Computed values

Q: What does HSE06 hybrid DFT give for BiLaOS$_{2}$ [C2/m]?
A: The calculated band-gap energy is 1.29 eV.
When BiLaOS2 (layered BiS2-type, P4/nmm) is measured, the band gap is 1.1 eV (ceramic, 300 K, ultraviolet photoemission).

Q: What does r²SCAN+rVV10 give for SrLa5ZnW2O13Cl5 [P-1]?
A: The enthalpy of formation is -3.09 eV atom⁻¹.

Q: What does r²SCAN+rVV10 give for GaInCu$_{2}$S$_{4}$ [I$\bar{4}$]?
A: The shear modulus is 32 GPa and the Young modulus is 84 GPa.

Q: What does r2SCAN meta-GGA give for the (111) surface of PbHf7O16 [P1] (remark: may be polar)?
A: The surface energy per unit area is 1.41 J m⁻².

Task: estimate the HSE06 hybrid DFT result for AlGaO$_{3}$ [R3c].
Answer: calculated direct band gap 6.01 eV, bandgap calculated with spin–orbit coupling (SOC) 5.92 eV, theoretical density 5.33 g/cm^3 and formation energy ΔE$_{cp}$ relative to the most competing phases 20 meV atom⁻¹
When AlGaO3 (alloy, R-3c) is measured, the band gap is 6.45 eV (film, XPS energy-loss onset).

Q: What does r2SCAN meta-GGA give for Sc$_{6}$B$_{8}$NF [P2$_{1}$/m]?
A: The enthalpy of formation is -1.27 eV atom⁻¹.

Q: What does HSE06+D3 give for TlAl7P8S32 [I-4]?
A: The net magnetization is 0.00 Bohr magnetons per atom.

Q: What does r2SCAN meta-GGA give for Y$_{5}$Sb$_{4}$ [Cmce]?
A: The shear modulus is 33 GPa and the Young modulus is 84 GPa.

Task: estimate the r²SCAN+rVV10 result for the (103) InZn$_{2}$LiS$_{4}$ surface [I$\bar{4}$].
Answer: surface energy per unit area 0.79 J m⁻²

Q: What does r2SCAN meta-GGA give for Al$_{4}$Y$_{3}$Si$_{5}$ [R$\bar{3}$m] (elements: metals)?
A: The minimum site-exchange energy of two unlike atoms is 1.55 eV.

Q: What does r²SCANh give for Bi$_{7}$As$_{9}$O$_{24}$ [P1]?
A: The atomic volume is 16.2 Å³/atom.

Q: What does r²SCAN+rVV10 give for MgCl$_{2}$ [P$\bar{4}$m2]?
A: The enthalpy of formation is -2.10 eV atom⁻¹.
Experimentally, MgCl2 (R-3m) has a formation enthalpy of -641.7 kJ/mol (298 K, reviewed thermochemical data).